Calculated properties

Formula	Symmetry	Case	Functional	Remark	Result	measured
NaAgGeS3	P21	-	r2SCAN+D3(BJ)	-	hole effective mass m_h* harmonically averaged over directions 1.261 mₑ	-
α-GeS	-	-	DFT-LDA	doubtful	hole effective mass m_h* harmonically averaged over directions 0.494 mₑ	hole mass = 2.44 m_e (orthorhombic layered, along c, 77 K, ARPES)
AlB7P8	P-6m2	-	PBE+D3(BJ)	-	hole effective mass m_h* harmonically averaged over directions 0.465 mₑ	-
Li2TaVO6	R3	on the lattice of Li2TaNbO6	GGA-PBEsol	-	hole effective mass m_h* harmonically averaged over directions 1.956 mₑ	-
TiGeSi2O8	Immm	-2% biaxial strain in the (100) plane	GGA-PBEsol	-	hole effective mass m_h* harmonically averaged over directions 1.357 mₑ; strain energy E_s 10.29 meV/atom; average of the two in-plane principal stresses (tension taken as positive) -9.490 GPa	-
ordered Hf0.5Zr0.5O2	P21/m	-	GGA-PBE	doubtful	hole effective mass m_h* harmonically averaged over directions 1.293 mₑ	-
TiMoN2O2	C2/m	-0.5% biaxial strain in the (010) plane	GGA-PBE	doubtful	hole effective mass m_h* harmonically averaged over directions 1.886 mₑ	-
Mg4HfSiO8	F-43m	-	r2SCAN meta-GGA	doubtful	hole effective mass m_h* harmonically averaged over directions 2.747 mₑ	-
SnZnO2	C2/m	-	DFT-LDA	doubtful: the gap is so narrow that the bands may be inverted	hole effective mass m_h* harmonically averaged over directions 1.640 mₑ	-
Ba2ScNbO6	Pmm2	-	r2SCAN meta-GGA	doubtful	hole effective mass m_h* harmonically averaged over directions 1.679 mₑ	-
Mg2SSe	P4/mmm	-	GGA-PBEsol	-	hole effective mass m_h* harmonically averaged over directions 0.406 mₑ	-
Sr2ZrSnO6	C2/m	-	DFT-LDA	doubtful	hole effective mass m_h* harmonically averaged over directions 2.117 mₑ	-
ordered BaZr0.5Ti0.5O3	P4/mmm	-1% uniaxial strain along [001]	GGA-PBEsol	doubtful	hole effective mass m_h* harmonically averaged over directions 1.171 mₑ	-
ordered Mg0.25Zn0.75O	P3m1	-0.8% biaxial strain in the (0001) plane	GLLB-SC	-	hole effective mass m_h* harmonically averaged over directions 0.858 mₑ	-
BAl5N5P	P3m1	+2.4% uniaxial strain along [0001], other dimensions held	GGA-PBEsol	-	hole effective mass m_h* harmonically averaged over directions 0.392 mₑ	-
LiAg3O2	Ibam	+2.25% shear strain between [010] and [001]	GGA-PBE	-	hole effective mass m_h* harmonically averaged over directions 0.515 mₑ	-
HfSi2N4	Imma	on the lattice of GeSi2N4	r2SCAN meta-GGA	-	hole effective mass m_h* harmonically averaged over directions 0.622 mₑ	-
ScZnInO4	R3m	-	DFT-LDA	-	hole effective mass m_h* harmonically averaged over directions 1.903 mₑ	-
ScPbPCl2	P-6m2	-	DFT-LDA	-	hole effective mass m_h* harmonically averaged over directions 1.215 mₑ	-
InGaScAlO6	Cm	-1.2% biaxial strain in the (001) plane	r2SCAN meta-GGA	-	hole effective mass m_h* harmonically averaged over directions 2.629 mₑ	-
ordered In0.25Al0.5Ga0.25P0.25As0.75	Pm	+1.5% biaxial strain in the (001) plane	RPBE	-	hole effective mass m_h* harmonically averaged over directions 0.178 mₑ	-
ordered Si0.5Ge0.5	R-3m	+1.5% biaxial strain in the (0001) plane	LAK	-	hole effective mass m_h* harmonically averaged over directions 0.157 mₑ	-
Mg2TiO4	P4122	-3% biaxial strain in the (001) plane	AM05	-	hole effective mass m_h* harmonically averaged over directions 1.832 mₑ; strain energy E_s 13.15 meV/atom; average of the two in-plane principal stresses (tension taken as positive) -6.573 GPa	-
ordered Sn0.125Si0.875C	P3m1	+4.5% shear strain between [11-20] and [0001]	GFN1-xTB (tight binding)	-	hole effective mass m_h* harmonically averaged over directions 1.570 mₑ; strain energy E_s 7.169 meV/atom; τ 4.432 GPa	-